Computed values

MgHgZn<sub>2</sub>Te<sub>4</sub> (I-42m, tetragonal)
functional: PBE0
calculated band gap: 2.4 eV

CaY<sub>2</sub>Ag<sub>6</sub>(10-10) surface (P6/mmm, hexagonal), 7.0 Å thin film
functional: HSE06
calculated band gap: 0.0 eV

SrCo<sub>2</sub>Ga<sub>5</sub> (Immm, orthorhombic)
functional: HSE06
calculated band gap: 0.0 eV

LaPt3Al2 (Cmcm), (110) surface, 12.7 Å film
functional: HSE06
calculated band gap: 0.0 eV

AgAuTe(001) surface (C2/m, monoclinic), 11.1 Å thin film
functional: PBEsol
calculated band gap: 0.0 eV

CuAgSnS<sub>2</sub>Se (P2<sub>1</sub>, monoclinic)
functional: TM
remark: doubtful: the gap is so narrow that the bands may be crossed or inverted
calculated band gap: 0.0 eV

Au3InGaSb, (100) film, about 8 Å thick (on the ordered crystal's own axes), with Pb for the outermost In
functional: PBEsol
calculated band gap: 0.0 eV

orthogersdorffite (NiAsS), (100) face, 11.2 Å thin film
functional: r²SCAN+SOC
calculated band gap: 0.0 eV

HfTi4C5 (I4/m), (001) surface, 8.7 Å film
functional: HSE06
calculated band gap: 0.0 eV

Zr<sub>4</sub>TiZn<sub>5</sub>(110) surface (P4/mmm, tetragonal), 9.2 Å thin film
functional: r²SCAN
calculated band gap: 0.0 eV

Fe<sub>3</sub>CoNi<sub>12</sub> (Amm2, orthorhombic)
functional: HSE06
calculated band gap: 0.0 eV

Zr<sub>3</sub>Mn<sub>3</sub>Ge<sub>2</sub>Si, (10-10) film, ca. 11 Å thick, in the ordered crystal's own setting
functional: r²SCAN
calculated band gap: 0.0 eV

Ag<sub>4</sub>Hg<sub>2</sub>SeSI<sub>4</sub> (Cm, monoclinic)
functional: PBEsol+D3(BJ)
calculated band gap: 1.2 eV

Ta<sub>7</sub>Cr<sub>6</sub> (R-3m, rhombohedral)
functional: PBEsol
calculated band gap: 0.0 eV

ZrSi2 (Cmcm)
functional: HSE06
calculated band gap: 0.0 eV
observed: band gap 0 eV (metallic, no gap)

BaPtSi<sub>3</sub> (I4mm, tetragonal)
functional: HISS
calculated band gap: 0.0 eV
observed: band gap 0 eV (a metal, no gap)

ZrVCu2Ga4 (P4mm)
functional: PBEsol+DMFT
calculated band gap: 0.0 eV

K<sub>2</sub>TlCl<sub>3</sub>(001) surface (Immm, orthorhombic), 20.0 Å thin film
functional: r²SCAN
calculated band gap: 4.2 eV

BaNi<sub>2</sub>SnSb (P4/nmm, tetragonal)
functional: HSE06
calculated band gap: 0.0 eV

GaScInN3 (Cc)
functional: B1WC
calculated band gap: 2.9 eV

TaRuCo (P63/mmc), (10-10) surface, 3.6 Å film
functional: PBEsol+DMFT
calculated band gap: 0.0 eV

CoSn<sub>2</sub>(100) surface (I4/mcm, tetragonal), 9.4 Å thin film
functional: HSE06
calculated band gap: 0.0 eV

ScCoCuIn (F-43m), (110) surface, 8.8 Å film
functional: N12
calculated band gap: 0.0 eV

ZrHgS<sub>2</sub>(11-20) surface (R-3m, rhombohedral), 3.6 Å thin film
functional: GW (G₀W₀@r²SCAN)
calculated band gap: 4.3 eV

LaPt<sub>4</sub>Zn<sub>2</sub>Al (R-3m, rhombohedral)
functional: HSE06
calculated band gap: 0.0 eV

Cu<sub>2</sub>HgGeS<sub>3</sub>Se (Cm, monoclinic)
functional: r²SCAN
calculated band gap: 0.2 eV

MgHg<sub>4</sub>SeTe<sub>4</sub> (Imm2, orthorhombic)
functional: HSE06
calculated band gap: 0.3 eV

TiMnIrSn (F-43m), (110) surface, 6.5 Å film
functional: PBEsol
calculated band gap: 0.0 eV

IrPTe(001) surface (P2<sub>1</sub>/c, monoclinic), 9.1 Å thin film
functional: optPBE-vdW
calculated band gap: 0.0 eV

ScHf<sub>2</sub>N<sub>3</sub> (P-3m1, trigonal)
functional: SOGGA
calculated band gap: 0.0 eV

Ru5CoAl6 (Cmmm)
functional: HSE06
calculated band gap: 0.0 eV

Bi<sub>2</sub>TaNbO<sub>8</sub> (P2, monoclinic)
functional: r²SCANh
calculated band gap: 3.4 eV